Simulation summary

Crystal  Symmetry  Case  observed  Functional  Result
HMnO2  I4/m, No. 87  -  -  DFT (r2SCAN)  maximum site-projected spin moment 3.775 μ_B; energy relative to the P21/c phase 79.00 meV per atom
B20 MnSi  -  biaxially strained by -1.5% in the (001) plane  unstrained MnSi (P213): saturation moment per atom = 0.2 μB (magnetization measurement)  DFT (r2SCAN)  net spin moment 0.92 μB per atom
HfS2  Fd-3m  -  HfS2 (1T octahedral layered, P-3m1): band gap = 1.96 eV  HSE06@PBE  theoretical bandgap energy 1.57 eV
Ga4Al2Sb2PN3  Pm, No. 6  [001] axis strained uniaxially by +0.8%  -  MACE-MPA-0 (machine-learned potential)  mean atomic volume 19.4 A^3/atom